{"formula": "Y2C (yttrium hypocarbide)", "sg": "#164", "case": "(11-20) face, slab thickness = 5.3 Å", "xc": "PBEsol", "E_vac − EF [eV]": 2.94, "measured": "Y2C (R-3m): work function = 2.9 eV (polycrystal, photoelectron spectroscopy)"}
{"formula": "CdPb5S6", "sg": "C2/m", "xc": "r²SCAN", "volume per atom [A^3/atom]": 25.6}
{"formula": "Al2BAs3", "sg": "#44", "xc": "HISS+SOC", "computed direct gap Eg,dir [eV]": 2.096}
{"formula": "AgPd2Zr", "sg": "#123", "case": "(110) face, slab thickness = 7.3 Å", "xc": "r²SCAN", "average nearest-neighbor distance [Å]": 2.760, "slab thickness between the outermost nuclei [Å]": 4.916, "shortest interatomic distance d_min [Å]": 2.710}
{"formula": "RuK4N6O12", "sg": "#148", "case": "neutral missing K atom (site 1 of 2), relative to the pure elements, supercell of 46 atoms", "xc": "revTPSS", "remark": "doubtful: it includes the strain energy of another functional's geometry", "ΔEf [eV]": 4.66}
{"formula": "VCaRbI2Cl4", "sg": "#5", "xc": "HSE06", "highest spin moment of any atom [μB]": 1.922}
{"formula": "NiPd2CoMn4", "sg": "#139", "xc": "HSE06", "remark": "doubtful: it includes the strain energy of another functional's geometry", "formation enthalpy [eV atom⁻¹]": -0.41}
{"formula": "Ni2ScP2", "sg": "#139", "xc": "PBEsol", "average DOS within approximately ±0.4 eV of the Fermi level [states/eV per atom]": 0.345}